DFT results

* ordered Hf0.75Zr0.25S2 (P-4m2): SevenNet-l3i5 (machine-learned potential) formation energy -1.33 eV/atom
* ZrSiTe (P4/nmm), -1% uniaxial strain along [110]: PBE+D3(BJ) calculated band gap 0.00 eV
* NbNBr (P3m1): PBE+D3(BJ) formation energy -0.74 eV/atom
* Na2CuClBr2 (P3m1): GGA-PBEsol electron effective mass 0.29 m_e
* VMoSeTe3, sheet, +2.4% biaxial strain in its plane: GGA-PBE magnetic moment 0.13 μB/atom
* C54 TiSi2: GGA-PBEsol lattice constant a 4.762 Å, lattice constant b 8.182 Å, lattice constant c 8.498 Å, density 4.174 g/cm³, mean distance to the nearest neighbour 2.523 Å [experiment: a = 4.8, b = 8.268, c = 8.552 Å (diffraction, on the paper's own axes), density = 4 g/cm³ (orthorhombic)]
* Fe4CoPt5 (P4/mmm), -1.5% uniaxial strain along [100]: EAM (force field) volume 12.8 Å³/atom
* TaWMo2Si8 (Cmm2), at 3 GPa: GGA-PBE volume 13.7 Å³/atom
* orthorhombic SiS2 (Ibam), -1.5% uniaxial strain along [010]: PBE+D3 hole mass (harmonic mean over directions) 1.570 m_e, energy relative to the unstrained cell 0.131 meV/atom, uniaxial stress, positive in tension -0.105 GPa
* InGa2P3 (I-4m2): r2SCAN meta-GGA volume 22.0 Å³/atom
* Al2NP (P3m1): r2SCAN meta-GGA (remark: without LO-TO splitting) highest zone-center phonon 665 cm-1
* AuScZn2 (Fm-3m): GGA-PBEsol density of states within about 0.2 eV of the Fermi level 0.326 states/eV per atom, mean Fermi velocity 6.502 10⁵ m/s
* Rb5CuSe3 (P-62m), +2% biaxial strain in the (11-20) plane: GGA-PBE (remark: doubtful) hole mass (harmonic mean over directions) 2.832 m_e
* Cu2CdSnTe4 (I-42m): PET-OMat-S+D3(BJ) (machine-learned potential) lowest optical phonon at the zone centre (negative if imaginary) 32.61 cm⁻¹
* ordered AlAs0.5Sb0.5 (P-4m2), +1% uniaxial strain along [110]: GGA-PBEsol mean transverse strain -0.328 %
* SrHfO3 (P4mm), at 10 GPa: GGA-PBEsol density 7.881 g/cm³, mean distance to the nearest neighbour 2.189 Å, shortest distance from Hf to another atom 2.022 Å [experiment: SrHfO3 (orthorhombic perovskite, Pnma) at ambient pressure: density = 7.6 g/cm³]
* BaSrZrGeO6 (F-43m): GGA-PBEsol formation energy -2.87 eV/atom
* LaNi2P2 (I4/mmm), +2% uniaxial strain along [110]: PET-MAD-S 1.6 (machine-learned potential) (remark: doubtful: it relaxed to a cell whose proportions differ from the given one's by over 8%) energy relative to the unstrained cell 2.597 meV/atom, uniaxial stress, positive in tension 2.652 GPa
* NdCd (Pm-3m): LAK magnetic moment 1.99 μB/atom
* NaAgO (I4/mmm), started as I4/mmm: r2SCAN meta-GGA lattice constant a 9.415 Å, lattice constant c 4.594 Å, density 4.790 g/cm³, mean distance to the nearest neighbour 2.148 Å, shortest distance from Ag to another atom 2.064 Å [experiment: a = 9.52, c = 4.617 Å (diffraction)]
* tetradymite-type Sb2SeTe2, +1.6% biaxial strain in the (0001) plane: vdW-DF-C09 volume 31.2 Å³/atom [experiment: unstrained Sb2SeTe2 (R-3m): volume = 30.32 Å³/atom (302 K, diffraction)]
* K2Ge2Si2O7 (P-3m1): SevenNet-0 (machine-learned potential) (remark: without LO-TO splitting) highest zone-center phonon 1018 cm-1
* CoPt3AgCd3 (P4mm): WC calculated band gap 0.00 eV
* CoNi2Cu (P2/m), -1.2% biaxial strain in the (010) plane: EAM (force field) energy relative to the unstrained cell 3.349 meV/atom, mean in-plane stress, positive in tension -4.064 GPa
* LiNbO3 (C2/m): HSE06@PBE calculated smallest direct gap 5.639 eV [experiment: LiNbO3 (R3c): smallest direct gap = 4.0 eV (single crystal, 298 K, direct transition)]
* W3Re (Pm-3n), -1.5% biaxial strain in the (001) plane: SevenNet-l3i5 (machine-learned potential) volume 15.8 Å³/atom
* W2MoCrC4 (Cm): PET-OMat-S (machine-learned potential) volume 10.0 Å³/atom
* Li3Ni3AgO8 (R-3m), +2% biaxial strain in the (0001) plane: GGA-PBEsol strain normal to the (0001) plane -1.560 %
* Co2PtPd (Pmmm), +1.5% biaxial strain in the (001) plane: GGA-PBEsol density of states within about 0.2 eV of the Fermi level 1.180 states/eV per atom, mean Fermi velocity 3.100 10⁵ m/s, spin polarisation near the Fermi level -68.30 %, largest spin moment on one atom 1.863 μB, mean in-plane stress, positive in tension 6.463 GPa
* NbVO4 (I41md), -1.5% uniaxial strain along [001]: GGA-PBE density of states within about 0.4 eV of the Fermi level 0.385 states/eV per atom, spin polarisation near the Fermi level 73.73 %, largest spin moment on one atom 1.600 μB
* ordered BiSbS1.5Te1.5 (Cm), +2% biaxial strain in the (010) plane, other dimensions held: DFT-LDA hole mass (harmonic mean over directions) 0.265 m_e
* ordered Sn0.25Si0.75 (P3m1), +0.8% uniaxial strain along [11-20]: DFT-LDA mean transverse strain -0.207 %